Compound	Space group	System	Method	Average volume per atom [Å³ per atom]	measured
NiPdGeSi	Pm	-	GGA-PBEsol	13.8	-
GaAlIn₂N₂As₂	Pmm2	2/2 SL	PET-OMat-S (machine-learned potential)	19.1	-
Au₆ScMg	P6̄m2	1/1 SL	GGA-PBE	18.1	-
chalcopyrite GaAgS₂	-	-	GGA-PBEsol	21.2	volume = 21.15 Å³/atom (diffraction)
AlInAs₂	P3m1	-	SCAN	25.3	-
CdHgSe2	P3m1	1 + 1 superlattice	DFT-LDA	27.8	-
Ti2FeNiSn2	P-4m2	2 + 2 superlattice	PET-OMat-S (machine-learned potential)	17.8	-
SnPbSTe	R3m	-	MACE-MPA-0 (machine-learned potential)	30.6	-
CaCdCl4	C2/m	-	SevenNet-0+D3(BJ) (machine-learned potential)	26.0	-
Nb2Mo2W2IrPt	P1	4 + 4 superlattice	PET-OMat-S (machine-learned potential)	16.3	-
HfYC₄	Pmmm	-	GGA-PBEsol	10.1	-
Na₂O	Pn3̄m	-	MACE-MPA-0+D3(BJ) (machine-learned potential)	20.3	Na2O (Fm-3m): volume = 14.25 Å³/atom (diffraction)
MoSiC₂	P6₃mc	-	PET-OMat-S (machine-learned potential)	11.6	-
Fe2CoAg	Pmmm	-	PET-OMat-S (machine-learned potential)	13.3	-
YAl2SiGe	P3m1	1 + 1 superlattice	PET-OMat-S (machine-learned potential)	20.6	-
diamond-cubic Ge	Fd-3m	-	GGA-PBEsol	22.8	volume = 22.64 Å³/atom (298 K, diffraction)
MgCdSe2	I-42d	-	PET-OMAD-S (machine-learned potential)	27.1	-
CsSnIClBr	Pmmm	3 + 3 superlattice	PET-OMat-S (machine-learned potential)	42.5	-
MoWS₂Se₂	P3m1	-	PBE+D3(BJ)	18.5	-
HfTiZr2N4	Pmm2	2 + 2 superlattice	GGA-PBE	11.5	-
HfTiO4	Cmmm	1 + 1 superlattice	GGA-PBE	11.6	-
Ta₂ScLaO₈	Cm	-	GGA-PBEsol	13.3	-
WSeS	P3̄m1	2/2 SL	MACE-MPA-0+D3(BJ) (machine-learned potential)	18.9	-
HgTlPt₂Mg₂Si₂	P3m1	1/1 SL	PET-OMAD-S (machine-learned potential)	19.7	-